| Compound | Space group | Case | Method | Remark | Result | experiment |
|---|---|---|---|---|---|---|
| AgCuMgSnTe₄ | I-4, no. 82 | +2% [001] uniaxial strain | DFT (r2SCAN) | - | total energy per atom referenced to zero strain 1.147 meV atom⁻¹; uniaxial tensile stress (negative in compression) 0.592 GPa | - |
| Mo6GaSi | Pm-3 | - | HSE03 | - | V/N 14.6 Å3/atom | - |
| Ge₂S₃Se | P-3m1, no. 164 | - | rVV10 | - | E_f -0.23 eV atom⁻¹ | - |
| BiSbSe₃ | Pmn2₁, no. 31 | - | vdW-DF3-opt2 | doubtful: it includes the strain energy of another functional's geometry | E_f -0.31 eV atom⁻¹ | - |
| WMoCoAl | F-43m | - | hybrid DFT (HSE06) | - | Poisson's ratio νH in the Hill approximation 0.282; longitudinal sound speed in the polycrystalline material 6.101 km s⁻¹; transverse elastic wave velocity in the polycrystal 3.359 km s⁻¹; Debye temperature ΘD from the average sound velocity 464.5 K | - |
| CaMnF6 | R-3 | -4.5% uniaxial strain along [0001] | DFT (r2SCAN) | - | net magnetic moment μ 0.38 Bohr magnetons per atom | - |
| LiNbOsPb | F-43m, no. 216 | - | mBEEF | - | V/N 16.0 Å3/atom | - |
| In₅Al₂P₄As₃ | R3m, no. 160 | - | DFT (PBEsol) | - | directionally averaged hole effective mass (harmonic mean) 0.135 m₀; Hill shear modulus 32.67 GPa; modulus of elasticity (Hill average) 84.18 GPa; elastic tensor component C11 116.1 GPa; elastic tensor component C12 44.20 GPa | - |
| TiRu2IrAl2 | Cmmm | - | hybrid DFT (HSE06) | - | Debye temperature ΘD from the average sound velocity 509.2 K | - |
| YHfIr₂Al | I-4m2, no. 119 | - | DFT (PBEsol) | - | V/N 19.3 Å3/atom | - |
| Rh₂ZnAl | Fm-3m, no. 225 | +1% [001] uniaxial strain | SOGGA11 | - | V/N 13.7 Å3/atom | - |
| Mo₅W | P4/mmm, no. 123 | - | GAM | doubtful | DOS near EF (about ±0.2 eV) 0.545 states/eV per atom | - |
| H₃OBr | R3m, no. 160 | - | DFT (LDA) | doubtful: it relaxed to a cell whose proportions differ from the given one's by over 8% | lowest optical phonon frequency at Γ (imaginary shown as negative) 173.0 1/cm | - |
| HfVSe₂Te₂ | P-6m2, no. 187 | - | rVV10 | - | DOS near EF (about ±0.2 eV) 0.526 states/eV per atom; degree of spin polarisation around EF 24.80 %; elastic tensor component C11 26.38 GPa; elastic tensor component C12 65.40 GPa; elastic tensor component C13 19.61 GPa; elastic tensor component C33 47.92 GPa | - |
| ZrVMo | P3m1 | on the lattice of ZrNbMo | DFT (LDA) | - | DOS near EF (about ±0.2 eV) 1.321 states/eV per atom; average electron speed at the Fermi level 2.739 10⁵ m/s | - |
| beta-mercury sulfide | F-43m, no. 216 | - | vdW-DF-C09 | - | V/N 25.8 Å3/atom | volume 25.05 Å³/atom (diffraction) |